First-principles data

According to rSCAN, cubic In<sub>2</sub>Se (Pn-3m, no. 224) has a cell volume per atom of 51.9 Å³ per atom.
At the MS2 level, hexagonal CaAg<sub>2</sub> (P6/mmm, no. 191) shows a cell volume per atom of 23.2 Å³ per atom. Experiment gives CaAg2 (Imma) a volume of 23.05 Å³/atom (diffraction).
At the MS0 level, GaCoF6 (R-3) shows a calculated bandgap of 0.00 eV.
According to SOGGA, rhombohedral VWO<sub>2</sub> (R-3m, no. 166) has a ΔH<sub>f</sub> of -1.51 eV per atom.
According to HSE06 hybrid DFT, tetragonal WSi<sub>8</sub> (I4/mmm, no. 139) has a near-Fermi-level density of states (DOS, window half-width ≈ 0.2 eV) of 0.281 states/eV per atom.
According to HSE06 hybrid DFT, tetragonal Be<sub>2</sub>CuScTe<sub>4</sub> (I-42m, no. 121) has an elastic constant C<sub>33</sub> of 88.64 GPa, an elastic constant C<sub>44</sub> of 21.38 GPa, a VRH Poisson's ratio of 0.333, a v<sub>L</sub> (polycrystal) of 3.945 km/s, a transverse elastic wave velocity in the polycrystal of 1.976 km/s and a Debye temperature Θ<sub>D</sub> from the average sound velocity of 221.8 K.
At the r2SCAN meta-GGA level, orthorhombic NbV<sub>5</sub> (Cmmm, no. 65) (-1.5% (001) biaxial strain, out-of-plane dimension fixed) shows a near-Fermi-level density of states (DOS, window half-width ≈ 0.2 eV) of 1.578 states/eV per atom, an elastic strain energy of 8.242 meV/atom and an average in-plane stress (σ<sub>xx</sub> + σ<sub>yy</sub>)/2 (tensile > 0) of -6.540 GPa.
According to SevenNet-0+D3(BJ) (machine-learned potential), monoclinic C<sub>4</sub>H<sub>2</sub>N<sub>2</sub>O<sub>4</sub> (P2<sub>1</sub>/c, no. 14) (at 1.5 GPa) (remark: without LO-TO splitting) has a highest-frequency Γ mode without LO–TO splitting of 3043 cm-1.